DFT results

crystal & symmetry & system & measured & theory & remark & result \\
\hline
palladium tantalum silicide Pd$_8$Ta$_3$Si & #187 & - & - & SevenNet-0 (machine-learned potential) & - & enthalpy of formation -0.38 eV atom⁻¹ \\
magnesium sulfide & #186 & -1.5% biaxial strain in the (11-20) plane & unstrained MgS (Fm-3m): highest zone-centre phonon = 240 cm⁻¹ (infrared spectroscopy) & PBEsol & without LO-TO splitting & highest-frequency Γ mode without LO–TO splitting 396 cm^-1 \\
Pd$_2$Ni$_2$GeSi & #174 & +1.8% shear strain between [0001] and [1-100] & - & PBE & - & D(E) averaged from about 0.4 eV below to about 0.4 eV above E$_F$ 0.287 states/eV per atom; E$_{strain}$ 1.190 meV/atom; σ$_{shear}$ 1.593 GPa \\
alpha-gallium arsenate & #152 & - & - & RPBE+D3 & doubtful & directionally averaged hole effective mass (harmonic mean) 5.956 m₀ \\
CdMnS2 & Cm & - & - & r²SCAN & - & net magnetization 0.00 μB/atom \\
manganese cobalt nitride Mn$_5$Co$_3$N$_2$ & #25 & - & - & PET-OMat-S (machine-learned potential) & - & enthalpy of formation -0.13 eV atom⁻¹ \\
gallium aluminum arsenide Ga$_2$AlAs$_3$ & #119 & +3% biaxial strain in the (001) plane & - & PBE & - & a 4.188 Å; c lattice constant 16.72 Å; mass per unit volume 4.429 g/cm3; mean distance to the closest neighbouring atom 2.512 Å; shortest As–X distance (X in the first shell) 2.507 Å; largest As–ligand distance in the first coordination shell 2.522 Å \\
barium bismuth niobium oxide Ba$_2$BiNbO$_6$ & #123 & at 10 GPa & - & PBEsol & - & D(E) averaged from about 0.2 eV below to about 0.2 eV above E$_F$ 0.142 states/eV per atom \\